Calculations on Cs3K2AuSb2 (R-3m) with r2SCAN yield a static dielectric constant of 12. With HSE06+D3(BJ), we obtain for zirconium trisulphide (ZrS3) (P21/m, #11) a calculated smallest direct gap of 2.079 eV. In the lab, it shows a smallest direct gap of 2.57 eV (ZrSe3 type, single crystal, E perpendicular to b, optical absorption). With PET-OMAD-S (machine-learned potential), we obtain for Pb2Sc3 (R-3m, #166) a bulk modulus of 53 GPa. With HSE06, we obtain for Zr2Zn3Ga (Pmm2) a density of states within about 0.2 eV of the Fermi level of 0.351 states/eV per atom, a shear modulus (Hill average) of 85.78 GPa, a Young's modulus (Hill average) of 205.3 GPa, a Poisson's ratio (Hill average) of 0.197, a longitudinal speed of sound in a polycrystal of 5.625 km/s and a transverse speed of sound in a polycrystal of 3.455 km/s. With PBEsol+SOC, we obtain for orthorhombic copper metagermanate (Pmma, #51) (-0.5% [010] uniaxial strain) (remark: not the ground state) a net magnetic moment of 0.2 μB/atom. Calculations on A15 Ti3Ir (Pm-3n) (+3.6% biaxial strain in the (001) plane) with HSE12s yield a calculated band gap of 0.0 eV. In experiments on unstrained Ti3Ir (A15, Pm-3n), the band gap is 0 eV (a metal, no gap). Calculations on delafossite CuScO2 (R-3m, #166) with PET-MAD-S 1.6 (machine-learned potential) yield a mean lattice thermal conductivity at 300 K of 23.96 W/(m K), a lattice thermal conductivity across the c axis at 300 K of 17.71 W/(m K), a lattice thermal conductivity along the c axis at 300 K of 36.47 W/(m K) and a mean lattice thermal conductivity at 300 K with a single isotope of each element of 24.43 W/(m K). Calculations on GaPtNb (F-43m, #216) with r2SCAN yield a lowest optical phonon at the zone centre (negative if imaginary) of 188.8 cm⁻¹, a mean lattice thermal conductivity at 300 K of 26.44 W/(m K) and a mean lattice thermal conductivity at 300 K with a single isotope of each element of 27.05 W/(m K). Calculations on Ag2MgSiSe4 (I-42m, #121) (-3% [001] uniaxial strain) with PBEsol yield a lowest optical phonon at the zone centre (negative if imaginary) of 30.22 cm⁻¹. Calculations on Hg2MgSe2Te (Imm2, #44) with PET-OMat-S (machine-learned potential) (remark: without LO-TO splitting) yield a highest zone-center phonon frequency of 265 cm-1. With r2SCAN, we obtain for HfPdAgZn (F-43m) a density of 11.42 g/cm³, a mean distance to the nearest neighbour of 2.786 Å, a lattice constant a of 6.435 Å and a mean distance from the Zn site to its 8 nearest neighbours of 2.786 Å. With r2SCAN, we obtain for La6Te4SO (C2/m) (at 8 GPa) a longest distance from O to its first shell of neighbours of 2.665 Å and a change in volume of -9.360 %. With PBEsol, we obtain for LuNa3O3 (Pm-3m, #221) a static dielectric constant of 14. With BEEF-vdW, we obtain for LuSc2S4 (C2/m) (remark: doubtful: it includes the strain energy of another functional's geometry) an energy of mixing from Sc3S4 and Lu3S4 in the C2/m structure of -1.928 meV/atom. With PBEsol, we obtain for Cd2Mg2Te3S (Cm, #8) a volume of 31 Å³/atom. With r2SCAN, we obtain for CrW2Si2C5 (P3m1, #156) (with the lattice vectors of W2HfSi2C5) a lowest optical phonon at the zone centre (negative if imaginary) of 56.95 cm⁻¹. Calculations on Li2H6PtO6 (P-3, #147) with r2SCAN+D3(BJ) yield a lowest optical phonon at the zone centre (negative if imaginary) of 185.4 cm⁻¹. Calculations on AgTi3 (Pm-3n, #223) ((001) biaxial strain, ε = -1%) with OFR2 yield a density of states within about 0.2 eV of the Fermi level of 1.125 states/eV per atom, an energy relative to the unstrained cell of 3.086 meV/atom and a mean in-plane stress, positive in tension of -2.691 GPa. With PBEsol, we obtain for SnIn2MgO6 (R3, #146) (+0.5% [1-100] uniaxial strain) a volume of 12 Å³/atom. With PET-OMAD-S (machine-learned potential), we obtain for ordered Mg0.5Cd0.5Se (Cm, #8) a shear modulus (Hill average) of 12.44 GPa, a Young's modulus (Hill average) of 34.31 GPa, a highest zone-centre vibration of the computed cell of 282.6 cm⁻¹, an energy of mixing from CdSe and MgSe in the P63mc structure of 3.535 meV/atom, a Poisson's ratio (Hill average) of 0.379 and a longitudinal speed of sound in a polycrystal of 3.765 km/s. Calculations on W (Pm-3n) with r2SCAN+rVV10 yield a volume of 16 Å³/atom. Experimentally, it has a volume of 16.42 Å³/atom (diffraction). Calculations on Fr2BaSrF6 (Fm-3m) with r2SCAN+D3(BJ) yield a volume of 24 Å³/atom. With r2SCAN, we obtain for ordered Cd0.5Zn0.5Se (R3m, #160) a lattice constant a of 4.159 Å, a lattice constant c of 20.61 Å, a density of 5.419 g/cm³, a mean distance to the nearest neighbour of 2.504 Å, a shortest distance from Se to its first shell of neighbours of 2.443 Å and a longest distance from Se to its first shell of neighbours of 2.646 Å. With HSE06, we obtain for NaLuPoTe (R-3m) a calculated smallest direct gap of 2.758 eV.